First-principles data

compound  space group  system  method  remark  top zone-centre optical mode [cm^-1]  observed
Hf2V3Ag  R-3m, #166  -  PBEsol  without LO-TO splitting  310  -
Ge7C  Amm2, #38  (001) in-plane biaxial strain of +1.6%  r2SCAN  without LO-TO splitting  521  -
BaZnIn3  I-4m2, #119  -  PBEsol  without LO-TO splitting  157  -
TiCoIrSn  I-4m2, #119  -  HISS  without LO-TO splitting  285  -
NbPb2CGe2  I-4m2, #119  -  SevenNet-0 (machine-learned potential)  without LO-TO splitting  450  -
FeSi  Pm-3m, #221  under 3 GPa  PBEsol  without LO-TO splitting  341  FeSi (cubic B20, P213) at ambient pressure: highest zone-centre phonon = 436 cm⁻¹ (Raman scattering)
BaMg3SnN4  Cm, #8  -  PBEsol  without LO-TO splitting  673  -
LaSc2S3  P-3m1, #164  -  PET-OMat-S (machine-learned potential)  without LO-TO splitting  299  -
half-Heusler TaRhSn  -  -  PBEsol  without LO-TO splitting  225  -
Ca3Zn5O8  P3m1, #156  -  r2SCAN  without LO-TO splitting  619  -
CsSrH2F  P4/mmm, #123  constrained to the CsCaH2F lattice  r2SCAN+D3(BJ)-ATM  without LO-TO splitting  1342  -
KSbS2  C2/c, #15  -  PBEsol  without LO-TO splitting  321  -